Compound; Space group; System; Theory; Remark; Result; measured
Au₂CdI₄; I4̄2m, #121; on the lattice of Ag2CdI4; DFT (PBEsol); without LO-TO splitting; highest zone-center phonon frequency 140 cm⁻¹; -
In3AlAs2Sb2; P3m1; -; HISS; -; computed band gap 0.4 eV; -
tetrachlorostannane; P4̄3m, #215; -; HSE06+D3; doubtful: two programs disagree under rev-vdW-DF2; volume 35 Å³ per atom; -
infinite-layer LaNiO₂; -; -2.4% biaxial strain in the (001) plane, other dimensions held; DFT (r2SCAN); doubtful; "energy relative to the unstrained cell 21.58 meV/atom; mean in-plane stress, positive in tension -11.64 GPa"; -
TaVIr₆Al₄; I4/mmm, #139; -; DFT (r2SCAN); -; formation energy -0.9 eV per atom; -
selenium(VI) oxide; P2₁/c, #14; -; r2SCAN+D3(BJ); -; mean distance from the Se site to its 2 nearest neighbours 1.583 Å; -
Cd₃ZnTe₂S₂; Pmm2, #25; -; MACE-MPA-0 (machine-learned potential); -; bulk modulus 44 GPa; -
CaNiAgSi₂; I4̄m2, #119; -; hybrid DFT (HSE06); -; bulk modulus 98 GPa; -
Mg₂Rh; I4/mcm, #140; -; DFT-LDA; -; density of states within about 0.2 eV of the Fermi level 0.350 states/eV per atom; -
ordered In₀.₄Al₀.₆N; R3m, #160; at 10 GPa; hybrid DFT (HSE06); -; computed band gap 2.2 eV; -
TaZnAl₂; P4/mmm, #123; -; PET-OMAD-S (machine-learned potential); -; "shear modulus (Hill average) 61.21 GPa; Young's modulus (Hill average) 157.2 GPa; elastic constant C11 181.1 GPa; elastic constant C12 106.9 GPa; elastic constant C13 82.26 GPa; elastic constant C33 187.6 GPa"; -
MgHgZnSSe₂; Cc, #9; -; DFT-LDA; -; mean electron effective mass 0.10 electron masses; -
NICl; P1̄, #2; -; r2SCAN+D3(BJ); -; highest zone-centre vibration of the computed cell 2400 cm⁻¹; -
SrMg₂Ti₂O₇; Imm2, #44; -; DFT (PBEsol); -; hole mass (harmonic mean over directions) 1.548 m_e; -
Ti2Ni2Si; Immm; -; rev-vdW-DF2; -; density of states within about 0.2 eV of the Fermi level 1.014 states/eV per atom; -
SrCuO2; Cmcm; at 7.5 GPa; optB88-vdW; -; computed band gap 0.0 eV; SrCuO2 (Cmcm) at ambient pressure: band gap 1.42 eV (single crystal, 300 K, polarized absorption)
SnSe2; I-42d; -4.5% uniaxial strain along [110], other dimensions held; DFT (PBEsol); "doubtful: it relaxed to a cell whose proportions differ from the given one's by over 8%; without LO-TO splitting"; highest zone-center phonon frequency 242 cm⁻¹; -
ScSnTe; P4/nmm, #129; -; DFT (PBEsol); -; volume 24 Å³ per atom; -
A-type yttrium sesquioxide; P3̄m1, #164; -; evGW@r2SCAN; -; computed smallest direct gap 6.878 eV; Y2O3 (cubic, Ia-3): band gap 5.6 eV
MgZrIrAl; F4̄3m, #216; -; hybrid DFT (HSE06); -; "elastic constant C44 106.5 GPa; Poisson's ratio (Hill average) 0.301; longitudinal speed of sound in a polycrystal 5.424 km/s; transverse speed of sound in a polycrystal 2.892 km/s; elastic Debye temperature 378.5 K"; -
In₂Sc₃P₂N₃; C2/m, #12; -; DFT (r2SCAN); doubtful: the cell and its end members may not have kept one structure; energy of mixing from In2Sc3N5 and In2Sc3P5 in the C2/m structure 224.9 meV/atom; -
CsGeSbI6; P312; -; DFT (PBEsol); -; mean electron effective mass 0.52 electron masses; -
rubidium aluminium molybdate; P3̄m1, #164; -; DFT (r2SCAN); -; static dielectric constant 6; -
Ni2PdSn; P4/mmm; -; PET-OMat-S (machine-learned potential); -; elastic Debye temperature 346.4 K; -
Sr₃PBr₃; Pm3̄m, #221; -; SG4; -; formation energy -1.8 eV per atom; -
MoV₂TaC₄; R3m, #160; -; PET-OMat-S (machine-learned potential); -; "elastic constant C44 190.1 GPa; Poisson's ratio (Hill average) 0.246; longitudinal speed of sound in a polycrystal 7.617 km/s; transverse speed of sound in a polycrystal 4.422 km/s; elastic Debye temperature 679.1 K"; -
cubic monocalcium silicate perovskite; Pm3̄m, #221; -; B1WC; -; lowest optical phonon at the zone centre (negative if imaginary) 233.5 cm⁻¹; -
dialuminum trisulfide; I4₁md, #109; on the lattice of Ga2S3; hybrid DFT (HSE06); -; computed band gap 4.3 eV; unstrained Al2S3 (wurtzite): band gap 4.1 eV (298 K)
Pd5SnAs; P4/mmm; -; DFT (PBEsol); -; resistivity at 300 K 19 μΩ cm; -
LaSF; P-6m2; -; DFT (PBEsol); -; energy relative to the P4/nmm structure 68.52 meV/atom; -
LaOsSi3; I4mm; -; RPA@r2SCAN; -; formation energy -0.6 eV per atom; -
HfW2ZrSi4; Pm; -; r2SCAN+SOC; -; density of states within about 0.2 eV of the Fermi level 0.228 states/eV per atom; -